First-principles data

compound  symmetry  system  expt.  theory  result
Cs2O8S2Sr  R-3m, no. 166  -  -  HSE06  calculated minimum direct energy gap 7.463 eV
Al6As6GaN  Cm, no. 8  -2.4% axial strain in the [100] direction  -  PBEsol  calculated minimum direct energy gap 0.416 eV
CoAsO4  C2/m  -  -  evGW0@PBEsol  calculated minimum direct energy gap 3.111 eV
Ca3OSi  Imma, no. 74  -1% axial strain in the [100] direction  unstrained Ca3OSi (Imma): band gap 0.87 eV (powder, diffuse reflectance)  r²SCAN  calculated minimum direct energy gap 0.296 eV
chalcopyrite copper gallium ditelluride  -  -  band gap 1.18 eV (chalcopyrite)  TASK  calculated minimum direct energy gap 1.081 eV
calcium scandium oxide  Pnma, no. 62  -  -  PBE0  calculated minimum direct energy gap 5.957 eV
KMg3CdP3  Pmm2  -  -  HSE06  calculated minimum direct energy gap 2.134 eV
BiN3W  R3c, no. 161  -  -  LDA  calculated minimum direct energy gap 1.437 eV
Ca2I6LiNa  R3, no. 146  -  -  HSE06  calculated minimum direct energy gap 5.039 eV
HfS6SnTi  R-3, no. 148  -  -  HSE06+D3  calculated minimum direct energy gap 1.597 eV
BaHfAsPO8  Cm  +1.6% biaxial strain in the (100) plane  -  HSE06  calculated minimum direct energy gap 6.440 eV; strain energy per atom 3.223 meV atom⁻¹; average in-plane normal stress (+ tensile, − compressive) 2.284 GPa
GeN8Si2Sn3  Cm, no. 8  pressurized to 10 GPa  -  HSE06  calculated minimum direct energy gap 2.661 eV; hole effective mass m_h* harmonically averaged over directions 0.693 m0
In5LiS4Se4  P-42m, no. 111  -2% axial strain in the [110] direction  -  evGW0@r²SCAN  calculated minimum direct energy gap 2.335 eV
C18H22As2O4  P-1, no. 2  -  -  B3PW91  calculated minimum direct energy gap 4.066 eV
Ag6PSbSe6  R3, no. 146  -  -  r²SCAN  calculated minimum direct energy gap 1.508 eV
cesium tetrathioarsenate  I-43m, no. 217  -  -  AM05  calculated minimum direct energy gap 2.327 eV